r2SCAN meta-GGA run on CsAgCaH4 (I4mm) finished: V/N = 20.3 Å³ per atom
AM05 run on L12 TiRh3 finished: V/N = 13.6 Å³ per atom [experimental value: volume 13.96 Å³/atom (diffraction)]
DFT-LDA run on SrCaAuSb (I-4m2) finished: V/N = 26.4 Å³ per atom
DFT (PBEsol) run on W3PN2 (R32) finished: V/N = 11.7 Å³ per atom
SCAN run on ZnSe, under uniaxial strain of +0.5% in the [110] direction finished: V/N = 22.4 Å³ per atom [experimental value: unstrained ZnSe (F-43m): volume 22.76 Å³/atom (diffraction)]
HSE06+D3(BJ) run on CuSnS3 (R-3), under uniaxial strain of -1.5% in the [0001] direction finished: V/N = 19.6 Å³ per atom
r²SCAN+D3(BJ)-ATM run on RhPt3 (P4/mmm) finished: V/N = 14.8 Å³ per atom
N12 run on CsRb2Cl3 (P-3m1) finished: V/N = 38.3 Å³ per atom
MACE-MPA-0 (machine-learned potential) run on RbK2NaBr4 (P2/m) finished: V/N = 36.5 Å³ per atom
HISS+SOC run on CaHfO3 (Cmcm) finished: V/N = 12.4 Å³ per atom
DFT (PBEsol) run on zinc-blende BP, (111) in-plane biaxial strain of -1.2% finished: V/N = 11.3 Å³ per atom [experimental value: unstrained BP (F-43m): volume 11.77 Å³/atom (diffraction)]
SevenNet-0 (machine-learned potential) run on ZrTiSb2O (C2/m) (remark: doubtful: it relaxed to a cell whose proportions differ from the given one's by over 8%) finished: V/N = 20.5 Å³ per atom
OFR2 run on RuPdGaAl (F-43m) finished: V/N = 13.6 Å³ per atom
rev-vdW-DF2 run on Sb2AsBi9 (P1) finished: V/N = 34.0 Å³ per atom
HSEsol run on Zr2CuGe (P4/mmm) finished: V/N = 17.4 Å³ per atom
HISS run on La4O (Pm-3m), (110) in-plane biaxial strain of -1.6% finished: V/N = 28.4 Å³ per atom
HSE12s run on BaAg2SiSe2Te2 (C2) (remark: doubtful) finished: V/N = 29.5 Å³ per atom
GFN1-xTB (tight binding) run on Pb3HgSe4 (P4/mmm) finished: V/N = 25.4 Å³ per atom
MS-PBEl run on FeIrRhGe (F-43m) finished: V/N = 13.5 Å³ per atom
LDA+U run on Cu3ZnO4 (P-43m) finished: V/N = 10.5 Å³ per atom
MACE-MPA-0 (machine-learned potential) run on K2ScSbTe3S (Pm) finished: V/N = 32.3 Å³ per atom
vdW-DF3-opt2 run on Cr (Pm-3n) finished: V/N = 11.4 Å³ per atom [experimental value: Cr (Im-3m): volume 11.99 Å³/atom (diffraction)]
DFT (PBEsol) run on In2Ga3N5 (Imm2) finished: V/N = 12.9 Å³ per atom
PET-OMAD-S (machine-learned potential) run on InMoO4F (C2/m), external pressure of 6 GPa finished: V/N = 13.9 Å³ per atom
HSE06+D3(BJ) run on TaPt2S3TeSe2 (Cm) finished: V/N = 19.8 Å³ per atom
DFT (PBEsol) run on Zr4FeNi (P4/mmm) finished: V/N = 17.7 Å³ per atom
r2SCAN meta-GGA run on Ir2PdZn4 (I4/mmm) finished: V/N = 15.0 Å³ per atom
HISS run on Al2B3As3Sb2 (Imm2), at 4 GPa finished: V/N = 18.1 Å³ per atom
PET-MAD-S 1.6 (machine-learned potential) run on ScCuPtSn (F-43m) finished: V/N = 16.9 Å³ per atom
PET-OMat-S (machine-learned potential) run on AuCuIn4 (I422) finished: V/N = 21.8 Å³ per atom
DFT (PBEsol) run on CaAg2Se2 (P-3m1) finished: V/N = 22.2 Å³ per atom
r²SCAN+SOC run on Ta2ZrC2Si (I4mm) finished: V/N = 14.3 Å³ per atom